DFT results

Ta5AgIn4 (space group P4/mmm), under 16 GPa pressure by MGGAC => density of states within about 0.2 eV of the Fermi energy 0.491 states/eV per atom
TaPd12 (space group Im-3) by PET-OMat-S (machine-learned potential) => average volume per atom 16.0 Å³ per atom
TeAsI (space group Pm), 67% unlike-species pairs, Pm ordering by HSE06+D3 => average volume per atom 32.8 Å³ per atom
PbBi2O6 (space group P-31m) by MACE-MPA-0 (machine-learned potential) => enthalpy of formation -1.08 eV atom⁻¹
NbNiSi3 (space group Cmmm), +1.6% uniaxial strain along [001] by LDA => density of states within about 0.2 eV of the Fermi energy 0.497 states/eV per atom
keatite (silicon(IV) oxide) (space group P43212) by Vashishta (force field) => average volume per atom 13.6 Å³ per atom; vs experiment: volume = 13.34 Å³/atom (diffraction)
VFe4AlSi2 (space group R3m), 50% unlike-species pairs, R3m ordering by r2SCAN => E − E(R-3m order, 100% unlike pairs) 39.83 meV per atom
ZrNbInC (space group P-3m1) by MACE-MPA-0 (machine-learned potential) => modulus of rigidity (Hill average) 77.90 GPa, VRH Young's modulus 198.3 GPa, single-crystal elastic constant C11 254.7 GPa, single-crystal elastic constant C12 99.27 GPa, single-crystal elastic constant C13 90.05 GPa, single-crystal elastic constant C33 242.7 GPa
V5NiSi2 (space group P-4m2) by LDA (remark: doubtful: it includes the strain energy of another functional's geometry) => enthalpy of formation -0.48 eV atom⁻¹
La2Fe2O3S2 (space group I4/mmm), -1.2% uniaxial deformation along [110] by PBEsol => magnetic moment per atom 0.83 μ_B/atom
Cd2Zn5S5Se2 (space group R3m) by AM05 => theoretical energy gap 1.50 eV
Ge3Si7 (space group Cm) by PET-OMat-S (machine-learned potential) (remark: without LO-TO splitting) => highest phonon wavenumber at q = 0 (without LO–TO splitting) 482 1/cm; vs experiment: Ge3Si7 (alloy, Fd-3m): highest zone-centre phonon = 499 cm⁻¹ (film, Raman)